DFT results

Task: estimate the DFT (LDA) result for LiYS$_{2}$ in #141.
Answer: formation enthalpy -2.02 eV per atom

Task: estimate the DFT (LDA) result for MgPd$_{2}$Al in #225.
Answer: isotropic Poisson ratio (VRH) 0.367, isotropic aggregate V$_{P}$ 5.212 km/s, polycrystalline transverse sound velocity 2.386 km/s and Debye temperature Θ$_{D}$ from the average sound velocity 329.9 K

Q: What does TPSS give for In2Ga2P2SbAs in P2?
A: The V/N is 26.2 Å^3/atom.

Q: What does DFT-PBEsol give for HfWC in #157?
A: The bulk modulus is 262 GPa.

Task: estimate the DFT (r2SCAN) result for ScInAl$_{2}$N$_{4}$ in #115 (at 10 GPa).
Answer: length of lattice vector a 3.225 angstrom, lattice constant c 9.198 angstrom, mass per unit volume 4.683 g cm⁻³, average nearest-neighbour interatomic distance 1.936 angstrom, minimum distance from In to its nearest neighbors 2.108 angstrom and distance from In to its farthest first-shell neighbor 2.108 angstrom

Task: estimate the vdW-DF3-opt1 result for Zr$_{3}$S$_{2}$Se$_{2}$Te$_{2}$ in #156.
Answer: mean density of states in a window of roughly ±0.2 eV centred on E$_{F}$ 0.246 states/eV per atom

Q: What does DFT-PBEsol give for WFe$_{3}$Si$_{2}$ in #123?
A: The softest optical mode frequency at q = 0 (negative if unstable) is 126.9 cm-1.

Q: What does DFT-PBEsol give for CoPtCu$_{10}$ in #12 (at 6 GPa)?
A: The net magnetic moment μ is 0.10 μB/atom.

Task: estimate the DFT-PBEsol result for Ba$_{2}$Rh in #225 (lattice fixed to that of Sr$_{2}$Rh).
Answer: mean density of states in a window of roughly ±0.2 eV centred on E$_{F}$ 0.723 states/eV per atom and Fermi-surface average of v$_{F}$ 4.517 10⁵ m/s

Q: What does MACE-MPA-0 (machine-learned potential) give for La$_{3}$AlO in #123?
A: The bulk modulus is 56 GPa.

Q: What does MACE-MPA-0 (machine-learned potential) give for RbLiAg$_{2}$Te$_{2}$ in #164 (remark: without LO-TO splitting)?
A: The highest-frequency Γ mode without LO–TO splitting is 221 cm-1.

Task: estimate the LAK result for K$_{2}$Mg$_{2}$PAs in #99 (remark: doubtful).
Answer: directional harmonic mean hole mass ⟨1/m$_{h}$*⟩⁻¹ 0.767 m0

Q: What does hybrid DFT (HSE06) give for SrLuPt$_{2}$Ga$_{2}$ in #164?
A: The mean density of states in a window of roughly ±0.2 eV centred on E$_{F}$ is 0.431 states/eV per atom.

Q: What does hybrid DFT (HSE06) give for Cd$_{4}$MgZnSe$_{5}$Te in #8?
A: The softest optical mode frequency at q = 0 (negative if unstable) is 37.04 cm-1.

Task: estimate the optB88-vdW result for HfZrZnGa in #22.
Answer: computed band gap 0.00 eV

Q: What does r2SCAN+D3(BJ) give for CaGa2Bi2O7 in R32 (remark: doubtful)?
A: The directional harmonic mean hole mass ⟨1/m$_{h}$*⟩⁻¹ is 2.897 m0.

Q: What does hybrid DFT (HSE06) give for SrAgAsO$_{4}$ in #63?
A: The computed band gap is 3.12 eV.

Task: estimate the DFT (r2SCAN) result for wurtzite-stannite ZnAg$_{2}$SiS$_{4}$.
Answer: V/N 20.8 Å^3/atom

Task: estimate the DFT (r2SCAN) result for NaAg$_{3}$TiS$_{4}$ in #215.
Answer: directional harmonic mean hole mass ⟨1/m$_{h}$*⟩⁻¹ 0.714 m0

Task: estimate the DFT-PBEsol result for Mg$_{5}$S$_{4}$Te in #119.
Answer: directional harmonic mean hole mass ⟨1/m$_{h}$*⟩⁻¹ 0.624 m0

Task: estimate the DFT-PBEsol result for Ba$_{2}$HfS$_{4}$ in #139.
Answer: length of lattice vector a 4.891 angstrom, lattice constant c 15.55 angstrom, mass per unit volume 5.190 g cm⁻³ and average nearest-neighbour interatomic distance 2.641 angstrom
Experiment gives it a = 4.834, c = 15.842 Å (powder X-ray diffraction).

Q: What does HSEsol give for AgSO3 in P21/m (remark: doubtful: this method may have relaxed the cell to another structure than the given one)?
A: The softest optical mode frequency at q = 0 (negative if unstable) is -392.1 cm-1.

Q: What does rVV10 give for KLi$_{2}$Bi in #59?
A: The V/N is 29.1 Å^3/atom.

Task: estimate the DFT (r2SCAN) result for Pb$_{3}$HgSTe$_{3}$ in #38.
Answer: V/N 33.3 Å^3/atom